Simulation summary

PBEsol run on Bi2O2Se (space group I4/mmm), uniaxial strain ∥ [100]: -1.6% finished: CBM effective mass = 0.16 m_0; vs measured: unstrained Bi2O2Se (body-centred tetragonal, I4/mmm): electron mass = 0.14 m_e (single crystal, in the basal plane, 10 K, ARPES)
PBEsol run on TaWNiAl5 (space group Pmm2) (remark: without LO-TO splitting) finished: ω_max(Γ) = 403 cm⁻¹
HSE06 run on Cu2ZnGeSTe3 (space group Cm), -1.2% biaxial strain in the (001) plane (remark: doubtful) finished: calculated lowest direct bandgap = 0.690 eV
r2SCAN run on Lu2BiO2 (space group I4/mmm), at 16 GPa finished: volume change = -13.71 %
r2SCAN run on Co4Ag3Al (space group Cm) finished: mean density of states in a window of roughly ±0.2 eV centred on E_F = 0.553 states/eV per atom, electron spin polarization in an energy window around E_F = -46.60 %, highest spin moment of any atom = 1.932 μ_B
vdW-DF3-opt1 run on SrS3 (space group Aea2) finished: directional harmonic mean hole mass ⟨1/m_h*⟩⁻¹ = 0.751 m_0
SCAN run on Sc2FeCo (space group P4/mmm) finished: mean density of states in a window of roughly ±0.2 eV centred on E_F = 1.010 states/eV per atom, mean Fermi speed = 3.300 10⁵ m/s, electron spin polarization in an energy window around E_F = -54.27 %, highest spin moment of any atom = 2.021 μ_B
HSE06 run on HfZr4Zn5 (space group P4/mmm) finished: bulk elastic modulus = 113 GPa
TPSS run on Ti5Pb3 (space group P6_3/mcm) finished: mean density of states in a window of roughly ±0.4 eV centred on E_F = 1.028 states/eV per atom
PBEsol run on Sc4PdCu2Ga (space group R-3m), +1% biaxial strain in the (11-20) plane finished: volume = 17.4 Å3/atom
HSE06 run on Mg3Zn3S4Se2 (space group P3m1), uniaxial strain ∥ [1-100]: +2% finished: volume = 22.6 Å3/atom
DD-RSH-CAM run on C3H20N4O10 (space group Fmm2), at 2 GPa finished: calculated E_g = 10.07 eV
HSE06 run on Gd2CN2O2 (space group P-3m1) finished: calculated E_g = 4.97 eV
PBEsol run on Au2SiSe3 (space group Cmc2_1) (remark: doubtful) finished: average electronic part of the relative permittivity = 8.292, mean long-wavelength refractive index = 2.880
PET-OMAD-S (machine-learned potential) run on RbGeBi (space group P6_3mc), applied [1-100]–[0001] shear of +5.4% finished: strain energy per atom = 3.308 meV per atom, shear stress τ = 0.542 GPa
TM run on Sc2Fe2CoAl (space group C2/m), biaxial ε_∥ = +2%, (100) plane finished: calculated E_g = 0.00 eV
TM run on Ta3W5 (space group R32) finished: formation energy from the elements = 0.04 eV atom⁻¹
PBEsol+SOC run on hexagonal Tb2O3 finished: net magnetic moment μ = 2.37 Bohr magnetons per atom
r2SCAN run on LiTiHf2O6 (space group I4/m) finished: mean density of states in a window of roughly ±0.2 eV centred on E_F = 0.373 states/eV per atom
HSE06 run on U2Co2Ga (space group P4/mbm) (remark: doubtful: it includes the strain energy of another functional's geometry) finished: formation energy from the elements = -0.02 eV atom⁻¹
rev-vdW-DF2 run on LuCuP2Se6 (space group P-31c) finished: CBM effective mass = 0.87 m_0
HSE06 run on WRh2Al (space group P4/mmm), -1% biaxial strain in the (100) plane finished: calculated E_g = 0.00 eV
PBEsol run on CoCu2Al4 (space group C2/m), biaxial ε_∥ = +3%, (001) plane finished: volume = 13.4 Å3/atom
rVV10 run on MnGeSe4 (space group C2/m), spins alternating (010) planes finished: theoretical density = 5.559 g/cm^3, average nearest-neighbour interatomic distance = 2.518 Å
HSE06 run on Bi2WO6 (space group Aea2), (100) plane strained biaxially by +2%, remaining dimensions unchanged (remark: doubtful) finished: directional harmonic mean hole mass ⟨1/m_h*⟩⁻¹ = 2.874 m_0
rev-vdW-DF2 run on Mn3Co (space group P63/mmc) (remark: doubtful: it includes the strain energy of another functional's geometry) finished: formation energy from the elements = -0.09 eV atom⁻¹
rev-vdW-DF2 run on W2VSe6 (space group Cm) finished: formation energy from the elements = -0.59 eV atom⁻¹
r2SCAN run on Sc3Sb2Bi (space group P6_3/mmc) finished: theoretical density = 6.198 g/cm^3, average nearest-neighbour interatomic distance = 2.954 Å, lattice parameter a = 4.196 Å, c = 20.64 Å, mean distance between the antimony site and the 6 closest atoms = 2.945 Å
r2SCAN run on Nb2PtCo3 (space group R-3m), uniaxial strain ∥ [1-100]: +2% finished: mean strain normal to the load axis = -0.582 %
HSE06 run on Sr2InBi5 (space group Cmmm), +4.5% shear strain between [100] and [010] finished: mean density of states in a window of roughly ±0.2 eV centred on E_F = 0.434 states/eV per atom, shear stress τ = 1.348 GPa
HSE06 run on Mg2AgF5 (space group Cmcm) finished: calculated E_g = 4.33 eV
HSE06 run on Fe2CrCSn (space group P4/mmm), biaxial ε_∥ = -1%, (001) plane finished: calculated E_g = 0.00 eV